MgSnAs2 [R3m], -4.5% uniaxial strain along [0001] by PBEsol -> mean transverse strain 1.010 %
YPb3 [Pm-3m] by PET-MAD-S 1.6 (machine-learned potential) (remark: without LO-TO splitting) -> top optical phonon 114 cm-1
Y3InN4 [R-3m] by SevenNet-0 (machine-learned potential) -> volume 14 Å³/atom
niobium arsenide (NbAs) [I41md] by MACE-MPA-0 (machine-learned potential) -> elastic constant C44 93.50 GPa, Poisson's ratio (Hill average) 0.270, longitudinal speed of sound in a polycrystal 6.179 km/s, transverse speed of sound in a polycrystal 3.470 km/s, elastic Debye temperature 443.2 K; vs lab value: Debye temperature = 450 K (Weyl semimetal phase, single crystal, calorimetric, thermal relaxation calorimetry)